First-principles data

- Ni3Pd4 in C2/m, #12: OFR2 volume per atom 13 A^3/atom
- chalcopyrite ZnGeAs2: HSE06+D3 volume per atom 22 A^3/atom; vs experiment: volume = 22.40 Å³/atom (diffraction)
- LiSr4B3N6 in Im-3m: an estimate of Ce³⁺'s light (r²SCAN+U ΔSCF and a learned potential's force constants, scaled to measurement) predicted energy of the 5d–4f luminescence of Ce³⁺ 2.40 eV
- Pb3CrO6 in Cmc21, #36: HSE06 hybrid DFT calculated direct band gap 2.40 eV